{"formula": "Na2TaAsO6", "sg": "Fm-3m", "xc": "HSE06", "computed minimum vertical gap between the valence and conduction bands [eV]": 4.60, "computed E_g (with SOC) [eV]": 4.56}
{"formula": "CdLiBSe3", "sg": "Cc, no. 9", "xc": "r2SCAN", "ε_elec from r2SCAN": 5.32}
{"formula": "W2Be2BN5", "sg": "R3m, no. 160", "xc": "r²SCAN with spin-orbit coupling", "valence-band-edge spin splitting calculated with r²SCAN [meV]": 0.000, "valence-band-edge Rashba constant calculated with r²SCAN [eV Å]": 0.22, "uniaxial share of the spin texture around the valence band maximum, calculated with r2SCAN [%]": 50, "r2SCAN overall share of valence-band-edge spins along a single axis [%]": 50, "conduction-band-edge spin splitting calculated with r²SCAN [meV]": 154}
{"formula": "AlCuRb2Sb2", "sg": "Pmmn, no. 59", "xc": "r²SCAN+rVV10", "formation energy per atom [eV/atom]": -0.37}
{"formula": "Hg(IO3)2", "sg": "P3", "xc": "HSE06", "computed energy gap [eV]": 4.21}
{"formula": "In5RhTh", "sg": "P4/mmm, no. 123", "xc": "r2SCAN", "ρ [g/cm³]": 9.03, "signed distance to the hull of all other phases (positive above) [meV per atom]": -20, "cohesion energy [eV/atom]": 3.84, "DOS at E_F [per eV per atom]": 0.52}
{"formula": "Sn2K2Ge2O7", "sg": "P-3m1, no. 164", "xc": "r2SCAN", "computed Kane parameter E_p for the transition across the lowest direct bandgap [eV]": 1.83}
{"formula": "hexagonal BiRb3", "xc": "HSE06", "computed minimum vertical gap between the valence and conduction bands [eV]": 0.39}
{"formula": "ThTiBr4Cl4", "sg": "I-4", "xc": "DD-r²SCANH with spin-orbit coupling", "smallest vertical gap relative to the band gap E_g, both from DD-r2SCANH [eV]": 0.03}
{"formula": "Ir3Fe", "sg": "I4/mmm, no. 139", "xc": "r2SCAN", "spin polarization P of the electric current (P < 0 for minority spin) [%]": 19, "ħω_p (minimum over directions) [eV]": 4.50, "free-carrier plasma frequency along the direction where it is highest [eV]": 5.75, "ρλ figure of merit [10⁻¹⁶ Ω m²]": 9.4, "resistivity × electron MFP, best axis [10⁻¹⁶ Ω m²]": 8.7, "product of bulk resistivity and mean free path along the least favourable axis [10⁻¹⁶ Ω m²]": 11.2}
{"formula": "HgNi3CsS2", "sg": "R-3m, no. 166", "xc": "PBEsol", "electrical resistivity of a square nanowire 8 nm wide at 300 K [μΩ-cm]": 12.4}
{"formula": "SiCH2Br2", "sg": "Cc", "xc": "r²SCAN+rVV10", "cell volume per atom [Å^3/atom]": 19.2}
{"formula": "Be2RbF5", "sg": "C2, no. 5", "xc": "r2SCAN", "computed energy gap [eV]": 8.05}
{"formula": "TiAl3-type Ga3Ta", "xc": "PBEsol", "net spin moment [μB per atom]": 0.00}
{"formula": "InS2H", "sg": "Pmn21, no. 31", "xc": "r2SCAN", "net spin moment [μB per atom]": 0.00}
{"formula": "NbLiRb2O4", "sg": "Cmc21, no. 36", "case": "wavelength: 1064", "xc": "at 1064 nm, r²SCAN carried to HSE06's gap by Miller's rule", "maximum phase-matched d_eff at 1064 nm [pm/V]": 0.18, "squared phase-matched non-linear coefficient over refractive index cubed at 1064 nm [pm²/V²]": 0.01, "Kurtz–Perry effective NLO coefficient d_KP at a fundamental wavelength of 1064 nm [pm/V]": 1.15, "d_max at 1064 nm for E(2ω) ∥ E(ω) [pm/V]": 1.84}
{"formula": "TiSiN2F", "sg": "R3m, no. 160", "xc": "r²SCAN+rVV10", "smallest eigenvalue of the plasma frequency tensor [eV]": 0.13, "solar-weighted absorptance of a planar surface [%]": 68, "plasmonic figure of merit −ε′/ε″ at 633 nm": 0.00, "reflectivity R(λ = 633 nm) [%]": 6}
{"formula": "AlTiOs2", "sg": "Fm-3m, no. 225", "xc": "r²SCAN, Reuss's bound at 300 K", "r2SCAN-calculated K_Reuss at 300 K [GPa]": 254}
{"formula": "In3Y5", "sg": "P63/mcm, no. 193", "xc": "r2SCAN", "Fermi velocity (RMS average) [10⁵ m/s]": 1.53}
{"formula": "MgPtGe", "sg": "Pnma", "xc": "PBEsol", "formation energy per atom [eV/atom]": -0.58}
{"formula": "TiZnRb2O4", "sg": "I-4, no. 82", "xc": "HSE06", "computed energy gap [eV]": 5.32}
{"formula": "LaLuBiO2", "sg": "C2/m", "xc": "r²SCAN+rVV10", "plasma frequency ratio (largest/intermediate)": 19.0}
{"formula": "ZnZr7", "sg": "Cmm2, no. 35", "xc": "PBEsol", "net spin moment [μB per atom]": 0.00}
{"formula": "AuSb6", "sg": "R-3, no. 148", "xc": "r2SCAN", "cell volume per atom [Å^3/atom]": 27.2}
{"formula": "Ca2Ra", "sg": "P63/mmc, no. 194", "xc": "r2SCAN", "computed energy gap [eV]": 0.00}
{"formula": "Ni2SrB2C", "sg": "I4/mmm, no. 139", "xc": "r2SCAN", "formation energy per atom [eV/atom]": -0.27}
{"formula": "AcScO3", "sg": "R-3c, no. 167", "xc": "DD-r²SCANH with spin-orbit coupling", "computed energy gap [eV]": 6.60}
{"formula": "ZnTh2Si3", "sg": "P-6m2, no. 187", "xc": "r2SCAN", "cell volume per atom [Å^3/atom]": 20.8}
{"formula": "In4PdCa", "sg": "Pmma, no. 51", "xc": "r2SCAN", "cell volume per atom [Å^3/atom]": 23.7}
{"formula": "ordered SrZnSb0.5P1.5", "sg": "Imm2, no. 44", "xc": "r2SCAN", "cell volume per atom [Å^3/atom]": 22.6}
{"formula": "Sr3Cu2O4Br2", "sg": "I4/mmm", "xc": "rev-vdW-DF2", "ρ [g/cm³]": 5.35, "signed distance to the hull of all other phases (positive above) [meV per atom]": -4, "DOS at E_F [per eV per atom]": 0.14}
{"formula": "V2CaO6", "sg": "C2/m, no. 12", "xc": "r²SCAN+rVV10", "formation energy per atom [eV/atom]": -2.84, "observed": "formation enthalpy = -2329 kJ/mol (298 K, Kubaschewski's thermochemical tables)"}